* Mg2Cu3Si-type Mn2Co3Ge: r2SCAN mass per unit volume 7.77 g/cm3, cohesive energy 4.25 eV atom⁻¹, DOS at E_F 0.72 per eV per atom
* BiPtTeCl (Pca21, No. 29): r2SCAN+rVV10 atomic volume 26 A^3/atom
* Hf5CoIn3 (I4mm): r2SCAN mass per unit volume 11.75 g/cm3, cohesive energy 5.11 eV atom⁻¹, DOS at E_F 0.603 per eV per atom
* Th2Ta3O11 (Cm, No. 8): r2SCAN formation enthalpy -3.4 eV atom⁻¹
* bismuth manganese trioxide (Pnma, No. 62): HSE06 formation enthalpy -1.5 eV atom⁻¹
* ZnHfO3 (R3c, No. 161): r2SCAN mass per unit volume 8.40 g/cm3, signed distance to the hull of all other phases (positive above) 64 meV/atom, cohesive energy 6.14 eV atom⁻¹
* ordered Mg0.5Zn0.5Ag (Fm-3m, No. 225): PBE shear modulus 24 GPa, Young's modulus E 65 GPa
* RhAsS (P213, No. 198): QSGW computed energy gap 1.8 eV [experiment: RhAsS (phase not stated): band gap 1.2 eV]
* Mg11Bi8 (P3m1, No. 156): PBE magnetic moment 0.0 Bohr magnetons per atom
* rubidium cadmium tribromide (Pm-3m, No. 221), start: HSE06: GW (G0W0@HSE06) computed energy gap 3.2 eV
* LiTi4CrBi2 (I4/mcm, No. 140): r2SCAN atomic volume 19 A^3/atom
* Li4Sr3Ge2N6 (C2/m, No. 12): r2SCAN atomic volume 13 A^3/atom [experiment: volume 12.94 Å³/atom (diffraction)]
* PbV3O6(PO4) (P1): r2SCAN+U (remark: the magnetic order is undecided) maximum local moment m_max 0.79 Bohr magnetons, saturation magnetization 0.11 T
* ThZrO4 (C2/c, No. 15), compare: mixture: RPBE against the same mixture energy above the competing-phase mixture (RPBE) 26 meV/atom
* YRe2B6 (Immm, No. 71): PBE shear modulus 146 GPa, Young's modulus E 369 GPa
* B2As (C2/m, No. 12): r2SCAN formation enthalpy -0.2 eV atom⁻¹